First-principles data

LaW2Al4 (I4/mmm) was studied in r2SCAN, where its electrical resistivity at 300 K equals 31 μΩ-cm.
Nb2Ru6B (No. 225) was studied in PBEsol, where its electrical resistivity at 300 K equals 20 μΩ-cm.
Mo6GaSi (No. 200) was studied in r2SCAN, where its electrical resistivity at 300 K equals 18 μΩ-cm.
Within PBEsol, Sc2SbTe (No. 166) is found to have an electrical resistivity at 300 K of 24 μΩ-cm.
AgAuSn (No. 216) was studied in PBEsol, where its electrical resistivity at 300 K equals 19 μΩ-cm.
Within PBEsol, TaReSi (No. 189) is found to have an electrical resistivity at 300 K of 159 μΩ-cm.
MoNb3C2N2 (No. 156) was studied in r2SCAN, where its electrical resistivity at 300 K equals 28 μΩ-cm.
HfPtNiGa (No. 187) was studied in PBEsol, where its electrical resistivity at 300 K equals 23 μΩ-cm.
Zr4C2SSe (No. 187) was studied in PBEsol, where its electrical resistivity at 300 K equals 14 μΩ-cm.
Sc3AuZn3Si2 (No. 189) was studied in PBEsol, where its electrical resistivity at 300 K equals 23 μΩ-cm.
Mo2SiGe (No. 38) was studied in PBEsol, where its electrical resistivity at 300 K equals 26 μΩ-cm.
Within r2SCAN, Ti3InB (No. 221) is found to have an electrical resistivity at 300 K of 53 μΩ-cm.
Within PBEsol, Ag5Sn (No. 5) is found to have an electrical resistivity at 300 K of 9 μΩ-cm.
La2PdPt (Amm2) (on the lattice of La2PdCu) was studied in PBEsol, where its electrical resistivity at 300 K equals 19 μΩ-cm.
BaPt2Ni (No. 166) was studied in r2SCAN, where its electrical resistivity at 300 K equals 12 μΩ-cm.
RuCuP (No. 216) (on the lattice of RuPdP) was studied in PBEsol, where its electrical resistivity at 300 K equals 17 μΩ-cm.
PdCoO2 delafossite (+1.2% shear strain between [11-20] and [0001]) was studied in PBEsol, where its electrical resistivity at 300 K equals 4 μΩ-cm. In experiments on unstrained PdCoO2 (R-3m), the resistivity is 1070 μΩ cm (single crystal, along c, 300 K).
Within PBEsol, HfNbSi2As2 (No. 99) is found to have an electrical resistivity at 300 K of 20 μΩ-cm.
Within PBEsol, Ti2Cu (No. 139) is found to have an electrical resistivity at 300 K of 25 μΩ-cm.
Within r2SCAN, CaCu2Al (No. 194) is found to have an electrical resistivity at 300 K of 7 μΩ-cm.
Within r2SCAN, ScHfAl (P4/nmm) (on the lattice of ScHfSn) is found to have an electrical resistivity at 300 K of 78 μΩ-cm.
Within r2SCAN, LaIrSiN (No. 129) is found to have an electrical resistivity at 300 K of 37 μΩ-cm.
Within PBEsol, BaPtZn (P63/mmc) is found to have an electrical resistivity at 300 K of 17 μΩ-cm.
Hf4AlSiC2 (No. 187) was studied in PBEsol, where its electrical resistivity at 300 K equals 25 μΩ-cm.
SrZnSi3 (No. 107) was studied in r2SCAN, where its electrical resistivity at 300 K equals 20 μΩ-cm.